PET-OMAD-S (machine-learned potential) gives orthorhombic Nb₃CN₂ (space group No. 59) a wavenumber of the lowest-lying optical phonon at the Brillouin zone centre (negative if imaginary) of -115.2 cm-1.
DFT (PBE) gives La2RuAlO6 (space group P4/mmm) a wavenumber of the lowest-lying optical phonon at the Brillouin zone centre (negative if imaginary) of -112.9 cm-1.
PET-MAD-S 1.6 (machine-learned potential) gives orthorhombic AuAsF₄ (space group No. 65) a wavenumber of the lowest-lying optical phonon at the Brillouin zone centre (negative if imaginary) of -278.6 cm-1.
Stillinger-Weber (force field) predicts that rhombohedral Cd₂SSe (space group No. 160) ((0001) biaxial strain, ε = -3%) has a wavenumber of the lowest-lying optical phonon at the Brillouin zone centre (negative if imaginary) of 85.31 cm-1.
MACE-MPA-0 (machine-learned potential) gives monoclinic GeCSe₄ (space group No. 9) a wavenumber of the lowest-lying optical phonon at the Brillouin zone centre (negative if imaginary) of 40.60 cm-1.
DFT (PBEsol) predicts that glaserite K₃NaS₂O₈ (+2.4% biaxial (10-10) strain at constant perpendicular cell length) has a wavenumber of the lowest-lying optical phonon at the Brillouin zone centre (negative if imaginary) of 36.76 cm-1, an average high-frequency dielectric constant of 2.319 and a n∞ (orientational average) of 1.523. Experimentally, unstrained K3NaS2O8 (P-3m1) has a refractive index of 1.499 (powder, at 589 nm, along c, grain immersion).
rigid-ion Morse (force field) gives cubic barium stannate (space group No. 221) ((110) biaxial strain, ε = -2.4%) a wavenumber of the lowest-lying optical phonon at the Brillouin zone centre (negative if imaginary) of 138.3 cm-1.
PET-OMAD-S (machine-learned potential) predicts that rhombohedral Pb₂CGe (space group No. 160) has a wavenumber of the lowest-lying optical phonon at the Brillouin zone centre (negative if imaginary) of 37.89 cm-1.
DFT (PBEsol) predicts that Cd2STe (space group R3m) has a wavenumber of the lowest-lying optical phonon at the Brillouin zone centre (negative if imaginary) of 34.87 cm-1.
DFT (r2SCAN) gives tetragonal gallium selenide (GaSe) (space group No. 140) a wavenumber of the lowest-lying optical phonon at the Brillouin zone centre (negative if imaginary) of -67.42 cm-1.
PBE+D3(BJ) gives tetragonal NaHgAs (space group No. 129) a wavenumber of the lowest-lying optical phonon at the Brillouin zone centre (negative if imaginary) of -37.95 cm-1.
PET-OMAD-S (machine-learned potential) gives tetragonal Al₅Sb₄Bi (space group No. 119) a wavenumber of the lowest-lying optical phonon at the Brillouin zone centre (negative if imaginary) of 44.02 cm-1.